Calculated properties

hawleyite (CdS) | GGA-PBEsol | lattice parameter a: 5.823 angstrom | mass density: 4.860 g/cm^3 | average nearest-neighbor distance ⟨d_NN⟩: 2.522 angstrom | shortest S nearest-neighbour distance: 2.522 angstrom | longest S bond length in the first coordination shell: 2.522 angstrom [lab value: a = 5.82 Å (cubic, X-ray diffraction), density 4.82 g/cm³ (cubic)]
SnSiO4 (I41/amd) | GGA-PBEsol (remark: doubtful) | lattice parameter a: 6.495 angstrom | mean distance d_avg of the 8 nearest atoms from the Sn site: 2.181 angstrom
ZrO2 (P42/nmc), +2% (001) biaxial strain | GGA-PBEsol | lattice parameter a: 3.659 angstrom | cell parameter along the c axis: 5.137 angstrom | mass density: 5.952 g/cm^3 | average nearest-neighbor distance ⟨d_NN⟩: 2.095 angstrom | shortest O nearest-neighbour distance: 2.095 angstrom | longest O bond length in the first coordination shell: 2.095 angstrom [lab value: unstrained ZrO2 (tetragonal, P42/nmc): a = 5.11 Å (face-centred fluorite-type cell), density 6.1 g/cm³ (theoretical density)]
α-Zr (P63/mmc) | GGA-PBEsol | lattice parameter a: 3.184 angstrom | cell parameter along the c axis: 5.118 angstrom | mass density: 6.744 g/cm^3 | average nearest-neighbor distance ⟨d_NN⟩: 3.151 angstrom | shortest Zr nearest-neighbour distance: 3.151 angstrom | longest Zr bond length in the first coordination shell: 3.184 angstrom [lab value: a = 3.23, c = 5.133 Å (hcp, 298 K), density 6.5 g/cm³ (α, hcp, 298 K)]
NaN3 (R-3m), +0.8% (0001) biaxial strain | r²SCAN | lattice parameter a: 3.616 angstrom | cell parameter along the c axis: 15.22 angstrom | mass density: 1.879 g/cm^3 | average nearest-neighbor distance ⟨d_NN⟩: 1.507 angstrom | shortest Na nearest-neighbour distance: 2.490 angstrom | longest Na bond length in the first coordination shell: 2.490 angstrom [lab value: unstrained NaN3 (F5_1, trigonal, R-3m): a = 3.646, c = 15.214 Å, density 1.846 g/cm³]
rock-salt LiCl (Fm-3m), at 7.5 GPa | GGA-PBEsol | lattice parameter a: 4.810 angstrom | mass density: 2.530 g/cm^3 | average nearest-neighbor distance ⟨d_NN⟩: 2.405 angstrom | shortest Cl nearest-neighbour distance: 2.405 angstrom | longest Cl bond length in the first coordination shell: 2.405 angstrom | change in cell volume: -14.13 % [lab value: LiCl (Fm-3m) at ambient pressure: density 2.1 g/cm³ (given as relative density); LiCl (cubic, Fm-3m) at ambient pressure: a = 5.14 Å (298 K, asymmetric X-ray film method)]
A15 V3Sn (Pm-3n) | GGA-PBEsol | lattice parameter a: 4.900 angstrom | mass density: 7.664 g/cm^3 | average nearest-neighbor distance ⟨d_NN⟩: 2.522 angstrom [lab value: a = 4.94 Å (cubic)]
CuAu-ordered InGaP2 | GGA-PBEsol | lattice parameter a: 3.989 angstrom | cell parameter along the c axis: 5.688 angstrom | mass density: 4.521 g/cm^3 | average nearest-neighbor distance ⟨d_NN⟩: 2.417 angstrom
ε-Ti2N (P42/mnm), +2.4% biaxial strain in the (001) plane | GGA-PBEsol | lattice parameter a: 5.021 angstrom | cell parameter along the c axis: 2.970 angstrom | mass density: 4.867 g/cm^3 | average nearest-neighbor distance ⟨d_NN⟩: 2.063 angstrom | shortest Ti nearest-neighbour distance: 2.063 angstrom | longest Ti bond length in the first coordination shell: 2.119 angstrom [lab value: unstrained Ti2N (P42/mnm): density 4.91 g/cm³ (X-ray density); unstrained Ti2N (rutile, P42/mnm): a = 4.945, c = 3.034 Å]
B2AsSb (P-4m2), -2.25% biaxial strain in the (001) plane | GGA-PBEsol | lattice parameter a: 3.455 angstrom | cell parameter along the c axis: 5.086 angstrom | mass density: 5.969 g/cm^3 | average nearest-neighbor distance ⟨d_NN⟩: 2.116 angstrom | shortest Sb nearest-neighbour distance: 2.210 angstrom | longest Sb bond length in the first coordination shell: 2.210 angstrom
GaBNAs (P-6m2) | PBE+D3(BJ) | lattice parameter a: 3.293 angstrom | cell parameter along the c axis: 6.679 angstrom | mass density: 4.485 g/cm^3 | average nearest-neighbor distance ⟨d_NN⟩: 1.901 angstrom | shortest N nearest-neighbour distance: 1.901 angstrom | longest N bond length in the first coordination shell: 1.901 angstrom
SiGe (P-3m1), +1% (0001) biaxial strain | r²SCAN | lattice parameter a: 3.946 angstrom | cell parameter along the c axis: 6.442 angstrom | mass density: 3.850 g/cm^3 | average nearest-neighbor distance ⟨d_NN⟩: 2.407 angstrom | shortest Si nearest-neighbour distance: 2.397 angstrom | longest Si bond length in the first coordination shell: 2.417 angstrom
ilmenite-type MgTiO3, under 2.5 GPa | GGA-PBEsol | lattice parameter a: 5.031 angstrom | cell parameter along the c axis: 13.77 angstrom | mass density: 3.968 g/cm^3 | average nearest-neighbor distance ⟨d_NN⟩: 1.895 angstrom | shortest Ti nearest-neighbour distance: 1.861 angstrom | longest Ti bond length in the first coordination shell: 2.086 angstrom [lab value: MgTiO3 (geikielite, R-3) at ambient pressure: a = 5.054, c = 13.905 Å (powder, 298 K, after cooling from 890 C, X-ray diffraction), density 3.976 g/cm³ (single crystal, natural mineral, may contain a little Fe, specific gravity)]
antifluorite Na2Se (Fm-3m), +1% biaxial strain in the (111) plane | GGA-PBEsol | lattice parameter a: 6.801 angstrom | mass density: 2.638 g/cm^3 | average nearest-neighbor distance ⟨d_NN⟩: 2.923 angstrom | shortest Na nearest-neighbour distance: 2.923 angstrom | longest Na bond length in the first coordination shell: 2.952 angstrom | out-of-plane strain ε_⊥ for the (111) orientation: -0.662 % [lab value: unstrained Na2Se (fluorite, Fm-3m): a = 6.81 Å (X-ray diffraction), density 2.61 g/cm³ (X-ray)]
TiTaAl2 (P4/mmm) | r²SCAN | lattice parameter a: 2.821 angstrom | cell parameter along the c axis: 8.202 angstrom | mass density: 7.192 g/cm^3 | average nearest-neighbor distance ⟨d_NN⟩: 2.821 angstrom
rhombohedral BaTiO3 (R3m), +0.5% (0001) biaxial strain | r²SCAN | lattice parameter a: 5.706 angstrom | cell parameter along the c axis: 6.972 angstrom | mass density: 5.909 g/cm^3 | average nearest-neighbor distance ⟨d_NN⟩: 2.065 angstrom | shortest O nearest-neighbour distance: 1.886 angstrom | longest O bond length in the first coordination shell: 1.886 angstrom [lab value: unstrained BaTiO3 (R3m): a = 5.657, c = 6.957 Å (diffraction); unstrained BaTiO3 (tetragonal, P4mm): density 5.9988 g/cm³ (single crystal, 298 K)]
B2 CoAl (Pm-3m) | GGA-PBEsol | lattice parameter a: 2.820 angstrom | mass density: 6.359 g/cm^3 | average nearest-neighbor distance ⟨d_NN⟩: 2.443 angstrom [lab value: a = 2.86 Å, density 6.14 g/cm³ (B2, from lattice parameters)]
beta-LiAl (Fd-3m), uniaxial strain ∥ [111]: -1.5% | GGA-PBEsol | lattice parameter a: 6.296 angstrom | mass density: 1.806 g/cm^3 | average nearest-neighbor distance ⟨d_NN⟩: 2.692 angstrom | shortest Li nearest-neighbour distance: 2.686 angstrom | longest Li bond length in the first coordination shell: 2.739 angstrom | mean ε_trans: 0.174 % [lab value: unstrained LiAl (cubic, Fd-3m): a = 6.373 Å; unstrained LiAl (δ, cubic, Fd-3m): density 1.725 g/cm³]
chalcopyrite CuGaTe2 (I-42d) | GGA-PBEsol | lattice parameter a: 5.988 angstrom | cell parameter along the c axis: 11.96 angstrom | mass density: 6.016 g/cm^3 | average nearest-neighbor distance ⟨d_NN⟩: 2.568 angstrom [lab value: a = 6.013, c = 11.93 Å (chalcopyrite, 298 K), density 5.99 g/cm³ (chalcopyrite)]
hcp Li (P63/mmc), +3% uniaxial strain along [0001] | GGA-PBEsol (remark: doubtful: the k-mesh, or the interpolation on it, may be too coarse) | lattice parameter a: 3.028 angstrom | cell parameter along the c axis: 5.230 angstrom | average nearest-neighbor distance ⟨d_NN⟩: 3.028 angstrom | shortest Li nearest-neighbour distance: 3.028 angstrom | longest Li bond length in the first coordination shell: 3.145 angstrom | mean ε_trans: -0.155 % [lab value: unstrained Li (hcp, P63/mmc): a = 3.08 Å (78 K, structure assignment uncertain)]
cubic RuSe2, under 6 GPa | GGA-PBEsol | lattice parameter a: 5.852 angstrom | mass density: 8.584 g/cm^3 | average nearest-neighbor distance ⟨d_NN⟩: 2.433 angstrom | shortest Ru nearest-neighbour distance: 2.433 angstrom | longest Ru bond length in the first coordination shell: 2.433 angstrom | change in cell volume: -3.354 % [lab value: RuSe2 (C2 (pyrite type), Pa-3) at ambient pressure: a = 5.92 Å; RuSe2 (pyrite, Pa-3) at ambient pressure: density 8.25 g/cm³]
WC-type MoP | GGA-PBEsol | lattice parameter a: 3.207 angstrom | cell parameter along the c axis: 3.173 angstrom | mass density: 7.459 g/cm^3 | average nearest-neighbor distance ⟨d_NN⟩: 2.438 angstrom | shortest Mo nearest-neighbour distance: 2.438 angstrom | longest Mo bond length in the first coordination shell: 2.438 angstrom [lab value: a = 3.23 Å (hP2), density 7.34 g/cm³ (hexagonal, 298 K)]
CdTe, under 6 GPa | GGA-PBEsol | lattice parameter a: 6.257 angstrom | mass density: 6.509 g/cm^3 | average nearest-neighbor distance ⟨d_NN⟩: 2.709 angstrom | shortest Cd nearest-neighbour distance: 2.709 angstrom | longest Cd bond length in the first coordination shell: 2.709 angstrom | change in cell volume: -10.49 % [lab value: CdTe (sphalerite, F-43m) at ambient pressure: density 5.8569 g/cm³ (298 K, X-ray density); CdTe (zincblende, F-43m) at ambient pressure: a = 6.482 Å (298 K)]
ZnO, uniaxial strain ∥ [0001]: -2% | GGA-PBEsol | lattice parameter a: 3.260 angstrom | cell parameter along the c axis: 5.121 angstrom | mass density: 5.736 g/cm^3 | average nearest-neighbor distance ⟨d_NN⟩: 1.970 angstrom | shortest Zn nearest-neighbour distance: 1.970 angstrom | longest Zn bond length in the first coordination shell: 1.978 angstrom [lab value: unstrained ZnO (hexagonal, P63mc): density 5.66 g/cm³; unstrained ZnO (wurtzite, P63mc): a = 3.25, c = 5.21 Å (300 K)]
MgMoN2 (P63/mmc), +1% biaxial strain in the (0001) plane | GGA-PBEsol | lattice parameter a: 2.928 angstrom | cell parameter along the c axis: 10.47 angstrom | mass density: 6.335 g/cm^3 | average nearest-neighbor distance ⟨d_NN⟩: 2.128 angstrom | shortest Mo nearest-neighbour distance: 2.118 angstrom | longest Mo bond length in the first coordination shell: 2.118 angstrom [lab value: unstrained MgMoN2 (P63/mmc): a = 2.911, c = 10.55 Å (298 K, diffraction)]
rocksalt BaSe | GGA-PBEsol | lattice parameter a: 6.557 angstrom | mass density: 5.095 g/cm^3 | average nearest-neighbor distance ⟨d_NN⟩: 3.279 angstrom | shortest Se nearest-neighbour distance: 3.279 angstrom | longest Se bond length in the first coordination shell: 3.279 angstrom [lab value: a = 6.59 Å (powder, X-ray diffraction), density 5.02 g/cm³ (cubic, 298 K)]
rocksalt SrS (Fm-3m) | GGA-PBEsol | lattice parameter a: 5.968 angstrom | mass density: 3.739 g/cm^3 | average nearest-neighbor distance ⟨d_NN⟩: 2.984 angstrom [lab value: a = 6.019 Å, density 3.7 g/cm³ (cubic, 288 K)]
LaAgSb2 (P4/nmm), under 4 GPa | GGA-PBEsol | lattice parameter a: 4.324 angstrom | cell parameter along the c axis: 10.37 angstrom | mass density: 8.401 g/cm^3 | average nearest-neighbor distance ⟨d_NN⟩: 2.967 angstrom | shortest Ag nearest-neighbour distance: 2.816 angstrom | longest Ag bond length in the first coordination shell: 3.058 angstrom [lab value: LaAgSb2 (tetragonal high-temperature phase, P4/nmm) at ambient pressure: a = 4.39, c = 10.84 Å]
Pb (Fm-3m) | GGA-PBEsol | lattice parameter a: 4.935 angstrom | mass density: 11.45 g/cm^3 | average nearest-neighbor distance ⟨d_NN⟩: 3.489 angstrom | mean separation ⟨d⟩ between lead and its 12 closest neighbors: 3.489 angstrom [lab value: a = 4.939 Å (fcc, 293 K), density 11340 kg/m³ (sheet)]
KCl | GGA-PBEsol | lattice parameter a: 6.223 angstrom | mass density: 2.055 g/cm^3 | average nearest-neighbor distance ⟨d_NN⟩: 3.111 angstrom | mean separation ⟨d⟩ between potassium and its 6 closest neighbors: 3.111 angstrom [lab value: a = 6.28 Å (298 K, x-ray diffraction), density 1.98 g/cm³ (cubic, 298 K)]
InAlP2 (P3m1), +1.6% biaxial strain in the (0001) plane | GGA-PBEsol | lattice parameter a: 4.063 angstrom | cell parameter along the c axis: 6.533 angstrom | mass density: 3.622 g/cm^3 | average nearest-neighbor distance ⟨d_NN⟩: 2.426 angstrom | shortest In nearest-neighbour distance: 2.519 angstrom | longest In bond length in the first coordination shell: 2.555 angstrom
GaAlP2 (P3m1) | GGA-PBEsol | lattice parameter a: 3.847 angstrom | cell parameter along the c axis: 6.333 angstrom | mass density: 3.245 g/cm^3 | average nearest-neighbor distance ⟨d_NN⟩: 2.360 angstrom